LiCuH2 (R-3m), relaxed from R-3m; optB88-vdW (remark: doubtful: it includes the strain energy of another functional's geometry); energy relative to the P4/mmm structure -49.38 meV/atom
MgZnGe2O6 (R3), P = 6 GPa; PET-OMAD-S (machine-learned potential); volume 10 Å³ per atom
MgAg2 (Cmcm), P = 12 GPa; MACE-MPA-0 (machine-learned potential) (remark: without LO-TO splitting); highest zone-center phonon 292 cm⁻¹
EuGeN2 (P3m1), uniaxial strain ∥ [1-100]: +2.4%; r2SCAN meta-GGA (remark: doubtful); density of states within about 0.2 eV of the Fermi level 0.603 states/eV per atom; spin polarisation near the Fermi level 83.96 %
GaAl3Se6 (Cm); SevenNet-0 (machine-learned potential); bulk modulus 53 GPa
zinc-blende ZnO; r2SCAN meta-GGA; volume 12 Å³ per atom; vs lab value: ZnO (P63mc): volume = 11.90 Å³/atom (293 K, diffraction)
TiRhCu2Al8 (P422); rSCAN (remark: doubtful: it includes the strain energy of another functional's geometry); formation energy -0.2 eV per atom
WO3 (Pm-3m), -3% uniaxial strain along [111]; PBE0@PBE; calculated band gap 2.8 eV; vs lab value: unstrained WO3 (phase not stated): band gap = 2.8 eV (orthorhombic)
MgCuZn4O6 (P3m1), P = 8 GPa; CHGNet 0.3.0 (machine-learned potential); volume 12 Å³ per atom
Cs2Ge2Br3I3 (Cm), -1.2% biaxial strain in the (001) plane; GLLB-SC; calculated band gap 0.7 eV
WS3 (P4/ncc), at 3 GPa; DFT (PBEsol); change in volume -13.43 %
Mg2Zn2STe3 (Pm); DFT (PBEsol); mean distance from the Mg site to its 4 nearest neighbours 2.691 Å